Simulation summary

Crystal; Symmetry; System; Functional; Remark; Result; observed
tantalum oxide (Ta2O5); Cmmm, no. 65; -; HSE06@PBE; -; calculated minimum direct band gap 4.560 eV; Ta2O5 (Amm2): band gap 4.0 eV (powder, diffuse reflectance)
zirconium titanium nickel silicide (Zr2TiNiSi4); Pm, no. 6; (010) plane strained biaxially by -3%, remaining dimensions unchanged; DFT-PBEsol; -; "near-Fermi-level density of states (DOS, window half-width ≈ 0.2 eV) 0.515 states/eV per atom; elastic strain energy 29.85 meV per atom; average in-plane stress (tensile positive) -10.63 GPa"; -
Co3PtGe2Si2; Pm, no. 6; under uniaxial strain of +1% in the [001] direction; TPSS; -; near-Fermi-level density of states (DOS, window half-width ≈ 0.2 eV) 0.366 states/eV per atom; -
Cu2AuSn intermetallic; F-43m, no. 216; -; DFT-PBEsol; -; "near-Fermi-level density of states (DOS, window half-width ≈ 0.2 eV) 0.236 states/eV per atom; mean carrier speed at the Fermi energy 11.05 10⁵ m/s"; -
Al3P3N8; R-3m; -; PET-OMAD-S (machine-learned potential); -; average volume per atom 8.3 Å³ per atom; -
InGaAlP3; P3m1; -; PET-OMAD-S (machine-learned potential); without LO-TO splitting; highest Γ-point phonon frequency 426 1/cm; -
SnHfSrBaO6; P4/nmm, no. 129; -; r2SCAN0; -; calculated minimum direct band gap 5.494 eV; -
ScGaO3; C2/m; -; DFT-PBEsol; -; heat of formation -2.73 eV per atom; -